DFT (r2SCAN) gives monoclinic AsNO (Cc) (in the PNO lattice) a theoretical bandgap of 3.28 eV. r2SCAN+D4 predicts that H2AlI5 (P1) has a theoretical bandgap of 3.78 eV. HISS gives Sr2Ca2Mg2SbAsP2 (Cm) a theoretical bandgap of 1.81 eV. DFT (PBEsol) predicts that tetragonal OSc3Si (P4/mbm) has a theoretical bandgap of 0.00 eV. r2SCAN+rVV10 predicts that BaVN2 (P4/nmm) has a theoretical bandgap of 0.00 eV. hybrid DFT (HSE06) predicts that orthorhombic Mo5Nb (Cmmm) has a theoretical bandgap of 0.00 eV. rVV10 predicts that trigonal PSbZn (P3m1) (in the HgSbP lattice) has a theoretical bandgap of 0.00 eV. Experiment gives unstrained CdTe (β, F-43m) a band gap of 1.44 eV (300 K). hybrid DFT (HSE06) gives zinc-blende CdTe (F-43m) (ε = +4.5% along [110], all other strain components zero) a theoretical bandgap of 1.28 eV. As measured, Ge2In2O7 (C2/m) has a band gap of 4.43 eV. hybrid DFT (HSE06) predicts that pyrochlore Ge2In2O7 has a theoretical bandgap of 3.12 eV. In the lab, C2SiTi3 (P63/mmc) shows a band gap of 0 eV (a metal, no gap). DFT (r2SCAN) predicts that alpha-C2SiTi3 has a theoretical bandgap of 0.00 eV. DFT (r2SCAN) gives rhombohedral Ag2O6SiTe (R3) a theoretical bandgap of 1.24 eV. DFT-LDA predicts that tetragonal Ga2SSi (I-42d) has a theoretical bandgap of 1.30 eV. HISS predicts that trigonal C4SiTiW2 (P3m1) ((0001) plane strained biaxially by -1%) has a theoretical bandgap of 0.00 eV. PBEsol+DMFT predicts that cubic TeTi3 (Pm-3n) has a theoretical bandgap of 0.00 eV. HISS+SOC predicts that orthorhombic Br3CsPb (Cmcm) ((010) plane strained biaxially by +2.4%) has a theoretical bandgap of 2.85 eV. hybrid DFT (HSE06) gives InB4P4Sb (I-4) (on the lattice of GaB4P4Sb) a theoretical bandgap of 1.66 eV. HSE06+D3(BJ) predicts that orthorhombic CuO2SSi (Pmc21) (at a pressure of 2 GPa) (remark: doubtful) has a theoretical bandgap of 0.66 eV. LMBJ gives Mg2ZnO3 (Immm) (+0.8% uniaxial strain along [001]) a theoretical bandgap of 4.83 eV. GW (G₀W₀@HSE06) gives KHBrI (Pm) a theoretical bandgap of 6.42 eV. DFT (PBEsol) predicts that tetragonal Al2GaInN4 (I-42m) ((001) plane strained biaxially by +2.4%) has a theoretical bandgap of 1.83 eV. hybrid DFT (HSE06) predicts that Co4Hf3Ga (Im-3m) has a theoretical bandgap of 0.00 eV. hybrid DFT (HSE06) predicts that monoclinic HgMg2SeTe3Zn (Pm) has a theoretical bandgap of 1.64 eV. hybrid DFT (HSE06) gives hexagonal AlCuNiZr (P63mc) a theoretical bandgap of 0.00 eV. In the lab, Ga2Te5 (I4/m) shows a smallest direct gap of 1.36 eV (film, optical absorption corrected for scattering). vdW-DF3-opt1 gives Ga2Te5 (I4/m) (+2.4% biaxial strain in the (001) plane) a theoretical bandgap of 1.01 eV.